DFT results

[PET-MAD-S 1.6 (machine-learned potential)] hafnium nitride (space group P63/mmc, #194), biaxially strained by +3% in the (0001) plane: cell volume per atom = 12.1 Å³ per atom; vs experiment: unstrained HfN (Fm-3m): volume = 11.53 Å³/atom (diffraction)
[AM05] rock-salt CaS (space group Fm-3m): cell volume per atom = 22.7 Å³ per atom; vs experiment: volume = 23.03 Å³/atom (diffraction)
[r2SCAN+rVV10] WMoS2Se2 (space group P3m1), -1% biaxial strain in the (0001) plane: cell volume per atom = 19.0 Å³ per atom
[PET-OMat-S (machine-learned potential)] TiBrCl (space group Fddd, #70): cell volume per atom = 22.8 Å³ per atom
[GFN1-xTB (tight binding)] ZrTi5N6 (space group C2/m, #12), biaxially strained by -3% in the (001) plane: cell volume per atom = 8.9 Å³ per atom
[DFT (PBEsol)] HfW2ZrO8 (space group P2/m): cell volume per atom = 11.9 Å³ per atom
[PET-OMat-S (machine-learned potential)] Ga3PAs2 (space group Cm, #8), ordered, space group Cm, 50% unlike pairs: cell volume per atom = 22.8 Å³ per atom
[SevenNet-l3i5 (machine-learned potential)] SnSe2O6 (space group P21/c, #14): cell volume per atom = 16.0 Å³ per atom
[PBE+D3] orthorhombic ZnGeN2 (space group Pna21), +2% biaxial strain in the (001) plane: cell volume per atom = 12.1 Å³ per atom; vs experiment: unstrained ZnGeN2 (Pna21): volume = 11.40 Å³/atom (diffraction)
[rVV10] PbTaCSn (space group R3m): cell volume per atom = 23.5 Å³ per atom
[PET-OMat-S (machine-learned potential)] RhCo4Ni (space group Cm, #8): cell volume per atom = 11.5 Å³ per atom
[BLYP] cubic perovskite CaVO3, 2.5 GPa: cell volume per atom = 11.2 Å³ per atom